Crystal  Symmetry  System  Functional  Remark  Result  experiment
ordered In₀.₅Ga₀.₂₅Al₀.₂₅N  P3m1, #156  -  DFT (PBE)  -  formation energy -0.29 eV/atom  -
alpha-GaO₄P  P3₁21, #152  -  HSE06@PBE  -  calculated smallest direct gap 6.447 eV  band gap = 7.1 eV
LaSb₃W  Pbcm, #57  -  DFT (PBE)  -  density of states within about 0.4 eV of the Fermi level 0.536 states/eV per atom  -
LaTi2ScO6  Cm  -  DFT (PBEsol)  -  density 5.201 g/cm³; mean distance to the nearest neighbour 2.012 Å; lattice constant a 5.624 Å; lattice constant b 5.459 Å; lattice constant c 7.818 Å; β of the conventional cell 92.19 °  -
V3AlC2  P63/mmc  -  MACE-MPA-0 (machine-learned potential)  -  formation energy -0.56 eV/atom  -
La₂Li₂O₁₀Ti₃  I4/mmm, #139  under an applied pressure of 16 GPa  HSE06 hybrid DFT  -  calculated band gap 3.18 eV  La2Li2O10Ti3 (I4/mmm) at ambient pressure: band gap = 3.64 eV (powder)
Pb2ZrSnO6  P4/mmm  -  DFT-LDA  -  volume 13.4 Å³/atom  -
ordered Sn₀.₅Ge₀.₅O₂  Cmmm, #65  under uniaxial strain of +2.4% in the [010] direction  PBE+D3  -  energy relative to the unstrained cell 6.585 meV/atom; uniaxial stress, positive in tension 7.572 GPa  -
YTiAl2O6  I-42m  -  DFT (PBE)  without LO-TO splitting  highest zone-center phonon frequency 781 cm-1  -
KYMo2O6  P-6m2  -  DFT (PBE)  doubtful  density of states within about 0.2 eV of the Fermi level 0.164 states/eV per atom; spin polarisation near the Fermi level 81.99 %  -
ordered Cd₀.₅Zn₀.₅Te  P3m1, #156  -1% isotropic strain within the (0001) plane  DFT (PBE)  -  volume 32.4 Å³/atom  -
Ag₃W₄  Fmm2, #42  under uniaxial strain of -3% in the [001] direction  SevenNet-l3i5 (machine-learned potential)  -  energy relative to the unstrained cell 10.27 meV/atom; uniaxial stress, positive in tension -6.213 GPa  -
Cu₂S₄SnZn  I4̄, #82  +1.6% isotropic strain within the (001) plane  DFT (PBE)  doubtful: the gap is so narrow that the bands may be crossed or inverted  calculated band gap 0.13 eV  -
Mo  Fm-3m  -  optB88-vdW  -  calculated band gap 0.00 eV  Mo (Im-3m): band gap = 0 eV (a metal, no gap)
CoFeMnSn₂  Pbcm, #57  -  DFT (PBE)  -  lattice constant a 8.980 Å; lattice constant b 6.536 Å; lattice constant c 5.585 Å  -
GaO₈P₂Sc  P4̄, #81  -  revPBE  -  volume 18.2 Å³/atom  -
PbSe₅Zn₄  R3m, #160  -  DFT (PBEsol)  -  lattice constant a 4.023 Å; lattice constant c 53.14 Å; density 5.775 g/cm³; mean distance to the nearest neighbour 2.485 Å  -
ordered Ge₀.₂₅Si₀.₇₅O₂  Cmmm, #65  -0.8% isotropic strain within the (001) plane  rigid-ion Morse (force field)  -  energy relative to the unstrained cell 1.507 meV/atom; mean in-plane stress, positive in tension -3.599 GPa  -
InGa3Al2N6  Cm  -  DFT-LDA  -  hole mass (harmonic mean over directions) 0.596 m_e  -
ZrTi3N4  Pm-3m  -2% uniaxial strain along [001]  GFN1-xTB (tight binding)  -  volume 9.3 Å³/atom  -
PbSnO3  Amm2  +0.75% biaxial strain in the (010) plane  DFT-LDA  -  energy relative to the unstrained cell 1.196 meV/atom; mean in-plane stress, positive in tension 1.914 GPa  -
Bi₂Te₃  -  2D sheet  HSEsol  -  electron affinity 4.55 eV  -
TaVS5  I4mm  at 4.5 GPa  PET-OMat-S (machine-learned potential)  -  volume 29.0 Å³/atom  -
ordered ReS₀.₅Se₁.₅  -  2D sheet  DFT (PBEsol)  doubtful  work function 4.19 eV  -